Computed values

BAlN2 [P-4m2] | SevenNet-0 (machine-learned potential) | mean atomic volume 8.2 A^3/atom
VWN<sub>2</sub> [Pmm2], [001] axis strained uniaxially by -2.4% | PBE | mean atomic volume 9.4 A^3/atom
Li<sub>2</sub>AgSn [F-43m] | PBEsol | mean atomic volume 17.1 A^3/atom; vs experimental value: volume 17.58 Å³/atom (diffraction)
NbP [I41md] | optB88-vdW | mean atomic volume 16.2 A^3/atom
ordered CdSe<sub>0.5</sub>Te<sub>0.5</sub> [R3m], (0001) plane strained biaxially by +2.4% | bond-order (force field) | mean atomic volume 31.6 A^3/atom
ordered In<sub>0.5</sub>Ga<sub>0.5</sub>AlO<sub>3</sub> [R3], R3 ordered phase, 25% dissimilar pairs | SevenNet-l3i5 (machine-learned potential) | mean atomic volume 10.1 A^3/atom
sapphire (Al<sub>2</sub>O<sub>3</sub>), at p = 10 GPa | PET-MAD-S 1.6 (machine-learned potential) | mean atomic volume 8.2 A^3/atom; vs experimental value: Al2O3 (R-3c) at ambient pressure: volume 8.47 Å³/atom (300 K, diffraction)
Sc<sub>2</sub>AlGaSiO<sub>8</sub> [Cm], (010) plane strained biaxially by +2% | PBEsol | mean atomic volume 10.7 A^3/atom
ZnCd2F2Br4 [Immm] | PBEsol+U | mean atomic volume 26.8 A^3/atom
Hf5ZrCN5 [Cm], -1.6% uniaxial strain along [001] | PBEsol | mean atomic volume 11.5 A^3/atom
WTiO4 [Cmmm] | MACE-MPA-0 (machine-learned potential) (remark: doubtful: it relaxed to a cell whose proportions differ from the given one's by over 8%) | mean atomic volume 11.6 A^3/atom
ordered MoSe<sub>1.5</sub>Te<sub>0.5</sub> [P3m1], (0001) plane strained biaxially by -2% | PET-OMAD-S+D3(BJ) (machine-learned potential) | mean atomic volume 19.1 A^3/atom
LuFe6Ge3Si3 [P-6m2], +1.6% uniaxial strain along [0001] | SevenNet-l3i5 (machine-learned potential) | mean atomic volume 13.3 A^3/atom
Ga<sub>3</sub>As<sub>2</sub>Sb [P3m1] | PBEsol | mean atomic volume 24.6 A^3/atom
Co<sub>3</sub>Al<sub>2</sub>GeO<sub>8</sub> [Imm2], [100] axis strained uniaxially by -0.75% | rigid-ion Morse (force field) | mean atomic volume 9.8 A^3/atom
alpha-BiI [C2/m] | r²SCAN+D3(BJ) | mean atomic volume 40.7 A^3/atom; vs experimental value: volume 39.31 Å³/atom (diffraction)